First-principles data

[r²SCAN] YSc2Pd4Zn in R-3m, (11-20) surface, 11.4 Å film: electronic density of states near the Fermi level (within about 0.2 eV) = 0.654 states/eV per atom
[PBEsol] Au6SrGe(11-20) surface in R-3m, film thickness 6.9 Å: electronic density of states near the Fermi level (within about 0.2 eV) = 0.175 states/eV per atom
[HSE06] CaYCu2Ga4 in Amm2, (010) surface, 10.6 Å film: electronic density of states near the Fermi level (within about 0.2 eV) = 0.310 states/eV per atom
[r2SCAN+SOC] SnAu3Mg2Sr3 in Amm2 (remark: doubtful): electronic density of states near the Fermi level (within about 0.2 eV) = 0.546 states/eV per atom
[PBEsol] MgZr5Zn4 in P4/mmm, (110) surface, 9.4 Å film: electronic density of states near the Fermi level (within about 0.2 eV) = 0.939 states/eV per atom
[PBEsol] BaMnN3, (100) film, about 8 Å thick (on the ordered crystal's own axes), with Tc for the outermost Mn: electronic density of states near the Fermi level (within about 0.2 eV) = 0.436 states/eV per atom
[PBEsol] MgZr3N4 in I4/mmm, (100) surface, 6.8 Å film: electronic density of states near the Fermi level (within about 0.2 eV) = 0.175 states/eV per atom
[LDA+SOC] TaSe2 in R-3m, 2D slab, 1L: electronic density of states near the Fermi level (within about 0.2 eV) = 0.627 states/eV per atom
[HSE12] Mg5Rh6Cu in Immm, (001) surface, 19.4 Å film: electronic density of states near the Fermi level (within about 0.2 eV) = 0.452 states/eV per atom
[OFR2] Ni5Ta in C2/m: electronic density of states near the Fermi level (within about 0.2 eV) = 0.819 states/eV per atom
[r2SCAN-L] PdSc2Mg2(110) surface in I4/mmm, film thickness 9.2 Å (remark: doubtful): electronic density of states near the Fermi level (within about 0.2 eV) = 0.744 states/eV per atom
[HSE06] AlMn4C2As(11-20) surface in P-6m2, film thickness 5.8 Å: electronic density of states near the Fermi level (within about 0.2 eV) = 0.283 states/eV per atom, spin polarization near EF = -11.09 %, largest local magnetic moment (spin contribution) = 3.107 μ_B
[HSE06] Zn2Ag2MgSr(11-20) surface in P-3m1, film thickness 6.8 Å (remark: doubtful): electronic density of states near the Fermi level (within about 0.2 eV) = 0.375 states/eV per atom
[PBEsol] AuNb4(100) surface in C2/m, film thickness 6.7 Å: electronic density of states near the Fermi level (within about 0.2 eV) = 1.468 states/eV per atom
[HSEsol] ZnNbF6 in P312, (11-20) surface, 12.5 Å film: electronic density of states near the Fermi level (within about 0.2 eV) = 0.562 states/eV per atom
[r²SCAN] Mo6WTa2, thin (100)-oriented layer, approximately 12 Å thick, indexed in the unit cell of the ordered structure: electronic density of states near the Fermi level (within about 0.2 eV) = 0.623 states/eV per atom
[LDA] Ni2SrSi(100) surface in Pmmn, film thickness 4.0 Å: electronic density of states near the Fermi level (within about 0.2 eV) = 0.441 states/eV per atom
[GAM] Bi(10-10) surface in P6_3/mmc, film thickness 9.3 Å (remark: doubtful): electronic density of states near the Fermi level (within about 0.2 eV) = 0.301 states/eV per atom
[PBEsol] CoMnGe(10-10) surface in P6_3/mmc, film thickness 3.5 Å: electronic density of states near the Fermi level (within about 0.2 eV) = 1.048 states/eV per atom, spin polarization near EF = -55.81 %, largest local magnetic moment (spin contribution) = 2.917 μ_B
[MS-B86bl] AuTa5(100) surface in Cmmm, film thickness 3.4 Å (remark: doubtful): electronic density of states near the Fermi level (within about 0.2 eV) = 1.220 states/eV per atom
[PBEsol] AuNiBaP(101) surface in P4/nmm, film thickness 11.0 Å: electronic density of states near the Fermi level (within about 0.2 eV) = 0.547 states/eV per atom
[PBEsol+SOC] CaMn2Bi2 in P21/m (remark: not the ground state): electronic density of states near the Fermi level (within about 0.2 eV) = 0.698 states/eV per atom, largest local magnetic moment (spin contribution) = 3.409 μ_B, magnitude of the largest atomic orbital magnetic moment = 0.070 μ_B; vs experiment: CaMn2Bi2 (trigonal CaAl2Si2-type, P-3m1): ordered moment = 3.85 μB (for Mn, neutron diffraction)
[HSE12s] Ga5CuPd6(001) surface in P2/m, film thickness 12.3 Å: electronic density of states near the Fermi level (within about 0.2 eV) = 0.350 states/eV per atom
[r²SCAN] CuAuZr(11-20) surface in P-6m2, film thickness 13.4 Å: electronic density of states near the Fermi level (within about 0.2 eV) = 0.805 states/eV per atom